Computed values

At the SevenNet-0 (machine-learned potential) level, Zn2PCl [P-4m2] shows a minimum optical phonon frequency ω_min at the Γ point (imaginary modes negative) of -113.2 1/cm.
According to GGA-PBE, ordered In0.75Al0.25P0.5Sb0.5 [Amm2, no. 38] has a B0 of 49 GPa.
At the GGA-PBE level, Li2VSe2 [P-4m2, no. 115] (P-4m2-type order, 67% pairs of dissimilar atoms) shows a net spin moment of 0.60 μB/atom.
According to GGA-PBE, Fe5Ni [Cmmm] (-0.75% biaxial strain in the (001) plane) has an electronic density of states near the Fermi level (within about 0.2 eV) of 0.859 states/eV per atom, a degree of spin polarisation around EF of -52.07 %, a maximum spin magnetic moment on a single atom of 2.628 μ_B, a strain energy of 1.570 meV atom⁻¹ and a mean in-plane normal stress in the tension-positive convention of -2.538 GPa.
At the GGA-PBEsol level, CoGeO3 [C2/c, no. 15] (spin-polarized, FM) shows an atomic volume of 10.9 A^3/atom. Experiment gives CoGeO3 (C2/c) a volume of 11.11 Å³/atom (diffraction).
According to SevenNet-l3i5 (machine-learned potential), TiSi4C5 [R3m, no. 160] has a C44 of 27.08 GPa, a polycrystalline Poisson's ratio ν (Hill average) of 0.335, an aggregate compressional wave velocity VP of 8.880 km/s, an aggregate shear-wave velocity VS of 4.420 km/s and a ΘD (elastic) of 663.7 K.
At the r²SCAN level, Al4B3P7 [Cm, no. 8] (+1% equibiaxial strain in (001)) shows a theoretical band gap Eg of 1.21 eV.
According to SevenNet-l3i5 (machine-learned potential), Gd2TiAlO6 [Fm-3m] (remark: without LO-TO splitting) has a highest optical phonon frequency at Γ of 851 1/cm.
At the r2SCAN+rVV10 level, L11 NiCu [R-3m] (at 2 GPa) shows an atomic volume of 10.6 A^3/atom.
At the PET-OMat-S (machine-learned potential) level, Co6ZrVGe5 [P-6m2, no. 187] shows an E_f of -0.30 eV/atom.
At the MACE-MPA-0+D3(BJ) (machine-learned potential) level, HfNiGe [F-43m, no. 216] (-1% equibiaxial strain in (001)) shows an atomic volume of 16.1 A^3/atom.
According to GGA-PBEsol, SrCd2S3 [Cmmm, no. 65] has an atomic volume of 25.1 A^3/atom.
According to r²SCAN, ScLaCrGa6 [F-43m, no. 216] has an electronic density of states near the Fermi level (within about 0.2 eV) of 0.391 states/eV per atom, a degree of spin polarisation around EF of 7.08 % and a maximum spin magnetic moment on a single atom of 2.825 μ_B.
At the vdW-DF-cx level, zinc-blende GaN (remark: without LO-TO splitting) shows a highest optical phonon frequency at Γ of 533 1/cm. As measured, it has a highest zone-centre phonon of 552 cm⁻¹.
According to GGA-PBEsol, YAlO3 [R-3, no. 148] (+1% equibiaxial strain in (0001)) has an atomic volume of 11.3 A^3/atom. As measured, unstrained YAlO3 (P63/mmc) has a volume of 12.34 Å³/atom (diffraction).
At the GGA-PBEsol level, ordered Ga0.875Al0.125N [P3m1, no. 156] (+2% biaxial (0001) strain at constant perpendicular cell length) shows a mean nearest-neighbor separation of 1.961 Å, a minimum first-shell distance around Al of 1.909 Å and a maximum first-shell Al–neighbour separation r_max of 1.950 Å.